Relaxed structures from a DFT study of Mo on Pb's site in Pb2ZrTiO6 (R3m)

They can include metastable forms and reference structures, such as a clean host or a free molecule. Learned potentials proposed many of the starting structures, and made any amorphous part.

A periodic cell (36 O, 12 Pb, 6 Ti and 6 Zr atoms), relaxed in DD-RSH-CAM:
60
Lattice="5.7339 -6.621 -4.7477 -2.867 8.2762 -4.7477 5.7339 6.621 4.7477" pbc="T T T"
O 4.255 2.435 -7.649
Pb 2.996 4.913 -7.153
Ti 2.834 1.626 -6.231
O 5.696 -1.672 -5.314
O 4.299 0.834 -5.335
O 2.905 3.305 -5.341
O 1.43 5.801 -5.321
O 4.327 5.79 -5.328
O 7.171 5.797 -5.324
Pb 2.949 -1.693 -4.735
Pb 5.682 3.309 -4.727
Pb 2.932 8.244 -4.716
Pb -2.784 8.3 -4.726
Zr 5.769 -0.006 -3.854
Zr 2.824 4.936 -3.866
Zr 8.577 4.973 -3.851
O 4.193 -0.852 -2.882
O 7.249 -0.889 -2.875
O 5.662 1.752 -2.875
O 1.319 4.062 -2.863
O 4.366 4.101 -2.902
O 7.062 4.081 -2.864
O 2.927 6.692 -2.9
O 8.641 6.724 -2.876
O 1.527 9.005 -2.876
O 4.235 9.045 -2.88
O 7.288 9.056 -2.872
Pb 3.011 1.638 -2.398
Pb 8.77 1.657 -2.405
Pb 5.589 6.546 -2.413
Pb -0.038 6.688 -2.383
Ti 2.914 -1.666 -1.487
Ti 8.632 -1.659 -1.476
Ti 0.051 3.318 -1.478
Ti 5.796 3.292 -1.481
Ti 2.861 8.301 -1.478
O 2.865 -0.017 -0.594
O 8.611 -0.011 -0.575
O 1.399 2.481 -0.56
O 4.302 2.473 -0.59
O 10.027 2.49 -0.577
O 5.695 4.952 -0.591
O 1.441 7.436 -0.576
O 4.282 7.433 -0.586
O 2.894 9.901 -0.564
O 4.324 12.397 -0.58
O 7.145 2.502 -0.55
O 7.19 7.453 -0.548
Pb 2.914 4.985 0.024
Pb 5.658 9.929 0.028
Zr 8.642 1.632 0.901
Zr 2.927 1.661 0.883
Zr 5.776 6.615 0.875
O 2.849 3.399 1.871
O 8.597 3.398 1.868
O 4.221 5.734 1.855
O 7.212 5.681 1.88
O 5.645 8.354 1.873
O 4.349 10.695 1.857
Pb 5.859 3.403 2.341
